Compound	Space group	Case	Theory	Remark	Result	measured
stibnite Sb2S3	Pnma	Hg substituting for Sb (3-fold site), 1 in 16	rVV10	-	ΔE_sub 1.61 eV	-
MgCd2STe2	Cm	selenium-on-tellurium substitution (SeTe) (next to 2 Cd and 2 Mg), 1 out of 12	hybrid DFT (HSE06)	-	calculated largest gap near EF 1.865 eV; calculated energy gap between occupied and unoccupied states 1.865 eV	-
SrSiO3	Pm-3m	Mn substituting for Si, 1 in 8	r²SCANh	-	calculated largest gap near EF 2.443 eV; calculated energy gap between occupied and unoccupied states 2.443 eV; net spin magnetization integrated over the cell 3 Bohr magnetons; maximum spin magnetic moment on a single atom 2.575 Bohr magnetons	-
AmCl3	P63/m	(0001) facet, slab thickness = 6.2 Å	DFT-PBEsol	doubtful: the result may have an error that comes from the set-up or the analysis	maximum spin magnetic moment on a single atom 5.964 Bohr magnetons	-
AsP	C2/m	isolated sheet, N = 2 layers	mBEEF	-	ionization potential 5.67 eV	-
InGa3PSb3	P1	(010) facet, slab thickness = 6.4 Å	DFT-PBEsol	-	CBM depth below vacuum 4.57 eV	-
RbNaO	P4/nmm	(100) facet, slab thickness = 4.0 Å	HLE17	-	ionization potential 2.48 eV	-
HfMoN	P4/nmm	(101) facet, slab thickness = 8.8 Å	DFT-PBEsol	-	surface energy 3.42 J/m^2	-
LuMn2Ge2	I4/mmm	-	DFT-PBEsol	-	lattice constant a 3.836 angstrom; lattice parameter c 10.61 angstrom; theoretical density 9.144 g/cm3; mean nearest-neighbour (NN) spacing 2.501 angstrom; separation of the closest pair of atoms 2.379 angstrom	a = 3.939, c = 10.809 Å (300 K)
SrFeO2Cl	C2/m	neutral oxygen vacancy (VO) (3-fold site), periodic cell with 30 atoms	DFT-PBEsol	not the ground state; doubtful: the moment doesn't fit the electron count, so bands are partly filled on this k-mesh	average DOS within approximately ±0.4 eV of the Fermi level 0.361 states/eV per atom; degree of spin polarisation around EF -50.35 %; net spin magnetization integrated over the cell 24.11 Bohr magnetons; maximum spin magnetic moment on a single atom 3.593 Bohr magnetons	-
MnAu2Ga	Fm-3m	germanium-on-gallium substitution (GeGa), 1 out of 8	r²SCAN+rVV10	doubtful	net spin magnetization integrated over the cell 33.73 Bohr magnetons	-
MnFeCoNi	I-4m2	Al substituting for Ni, 20% Al	DFT-PBEsol	doubtful	lattice constant a 3.488 angstrom; lattice parameter c 6.998 angstrom; average distance from the dopant site to its 12 nearest neighbors 2.517 angstrom; per-atom volume change ΔV/V0 2.730 %	-
Mg4Ag2InGaS8	Amm2	-	PET-OMat-S (machine-learned potential)	-	volume per atom 23.3 Å^3/atom	-
Li9SiGe2	Immm	-	MACE-MPA-0 (machine-learned potential)	-	Voigt–Reuss–Hill shear modulus 19.41 GPa; polycrystalline Young's modulus (Hill) 47.68 GPa; highest zone-center phonon frequency of the computed cell 398.2 cm^-1; mixing enthalpy with respect to Fm-3m Li3Ge and Fm-3m Li3Si 1.168 meV/atom; polycrystalline Poisson's ratio ν (Hill average) 0.228; polycrystalline longitudinal sound velocity 5.046 km/s	-
Fe5Ni6Si	C2/m	neutral nickel vacancy (VNi) (next to 6 Fe, 4 Ni and 2 Si), periodic cell with 24 atoms	DFT-PBEsol	-	average outward displacement of the defect's nearest neighbors -0.021 angstrom; maximum change in position of a host atom 0.035 angstrom	-
ZrTeS4	P2/m	-	EV93	-	hole eff. mass (directional harmonic avg.) 0.247 m₀	-
Hg2ZnSTe2	P3m1	-	PET-MAD-S 1.6 (machine-learned potential)	-	Voigt–Reuss–Hill shear modulus 16.39 GPa; polycrystalline Young's modulus (Hill) 43.87 GPa; C11 70.23 GPa; C12 31.21 GPa; C13 29.97 GPa; C33 85.74 GPa	-
ThNiPb	F-43m	-	DFT-PBEsol	doubtful: the gap is so narrow that the bands may be inverted	average electron effective mass 0.24 m₀	-
Sr2TaO4	I4/mmm	(100) facet, slab thickness = 6.0 Å	r²SCAN+D3(BJ)-ATM	-	surface energy 1.20 J/m^2	-
ZrSn2S6	P-31m	-	PET-OMAD-S+D3(BJ) (machine-learned potential)	without LO-TO splitting	highest-frequency Γ mode without LO–TO splitting 337 cm^-1	-
Cd3Zn2SeTe4	I-4m2	(100) surface, 6.6 Å film	DFT (LDA)	-	calculated smallest valence-to-conduction band gap at the same k-point 1.218 eV	-
RuCo3	P-3m1	(10-10) facet, slab thickness = 4.4 Å	HSEsol	-	average DOS within approximately ±0.2 eV of the Fermi level 0.389 states/eV per atom; degree of spin polarisation around EF -23.57 %; maximum spin magnetic moment on a single atom 2.189 Bohr magnetons	-
PdMoP2	P63/mmc	neutral palladium antisite on the molybdenum site (PdMo), periodic cell with 32 atoms	DFT-PBEsol	-	average DOS within approximately ±0.4 eV of the Fermi level 0.395 states/eV per atom	-
Hf10PtSb5	C2	neutral Hf vacancy (6-fold site), 32-atom cell, from the pure elements	DFT-PBEsol	-	formation enthalpy 1.73 eV	-